Task: estimate the PBE result for Rb2PtF4 (I4/mmm, No. 139).
Answer: mass density 4.60 g cm⁻³, energy relative to competing phases 51 meV atom⁻¹ and cohesive energy of the solid 3.77 eV per atom

Task: estimate the G0W0 with the Wannier-Mott model (from r2SCAN) result for Li2CuGaP2 (P-4m2, No. 115) (remark: with the Wannier-Mott model standing in for that equation).
Answer: computed optical bandgap at the G0W0/BSE level 1.21 eV

Task: estimate the HSE06 result for Lu2O3 (Pnma).
Answer: net magnetization 0.00 μ_B/atom

Q: What does r2SCAN give for TiPtAl2 (Cmcm)?
A: The net magnetization is 0.00 μ_B/atom.

Task: estimate the r2SCAN+rVV10 result for K2PdBr5 (P4/mcc, No. 124).
Answer: ΔHf -1.18 eV per atom

Q: What does r2SCAN give for LaPd3Al2 (P6/mmm, No. 191)?
A: The volume is 18.3 Å3/atom.

Q: What does r2SCAN give for Sr2InTaO6 (P21/m)?
A: The net magnetization is 0.00 μ_B/atom.

Task: estimate the r2SCAN+DMFT on the frontier bands at 600 K result for Cs2NiF5 (P4/mmm, No. 123) (bands: r2scan, kelvin: 600).
Answer: z component of the instantaneous local moment in frontier-band DMFT 2.73 μB

Task: estimate the diffusion Monte Carlo on cohesion (with LDA's fixed nodes) result for NaSc2O2N (P-3m1).
Answer: diffusion Monte Carlo cohesive energy 6.04 eV per atom

Task: estimate the r2SCAN+rVV10 result for VS2Br2 (C2/m).
Answer: site magnetic moment (max.) 1.26 μB and saturation magnetisation μ_0M_s 0.10 T

Q: What does PBE give for DyAuIn (P-62m, No. 189)?
A: The modulus of rigidity (G) is 39.4 GPa and the Young modulus is 102 GPa.

Task: estimate the r2SCAN result for TiMnGa (Imma).
Answer: mass density 6.38 g cm⁻³, cohesive energy of the solid 3.92 eV per atom and DOS at the Fermi level 0.82 per eV per atom

Q: What does r2SCAN give for Hf3Nb2Os4Pd (P4/mmm, No. 123)?
A: The volume is 16.9 Å3/atom.

Q: What does r2SCAN give for Li4CuZnO4 (Pmm2)?
A: The volume is 9.6 Å3/atom.

Task: estimate the PBE result for RbNbN2 (P41212).
Answer: ΔHf -0.80 eV per atom

Q: What does r2SCAN+U give for MgCoMnO4 (Imma, No. 74)?
A: The volume is 10.4 Å3/atom.

Task: estimate the r2SCAN result for La2CuPtO6 (P21/m, No. 11).
Answer: net magnetization 0.00 μ_B/atom

Task: estimate the r2SCAN result for Li2NiGe (I4/mmm, No. 139).
Answer: net magnetization 0.00 μ_B/atom

Task: estimate the PBE result for mitrofanovite Pt3Te4.
Answer: mass density 10.53 g cm⁻³, energy relative to competing phases -6 meV atom⁻¹, cohesive energy of the solid 4.13 eV per atom and DOS at the Fermi level 0.33 per eV per atom

Q: What does r2SCAN give for La4Cu4O9 (R3m, No. 160)?
A: The mass density is 5.46 g cm⁻³, the energy relative to competing phases is 56 meV atom⁻¹ and the cohesive energy of the solid is 5.75 eV per atom.

Task: estimate the r2SCAN+U result for Ni9O10 (C2/m, No. 12).
Answer: mass density 6.36 g cm⁻³ and DOS at the Fermi level 0.158 per eV per atom

Q: What does r2SCAN+rVV10 give for RhPS (Pca21)?
A: The ΔHf is -0.89 eV per atom.

Task: estimate the r2SCANh result for Li3VO4 (I-42m).
Answer: volume 10.4 Å3/atom
When Li3VO4 (Pmn21) is measured, the volume is 10.65 Å³/atom (diffraction).

Q: What does r2SCAN+rVV10 give for UNSe (P4/nmm, No. 129)?
A: The ΔHf is -1.67 eV per atom.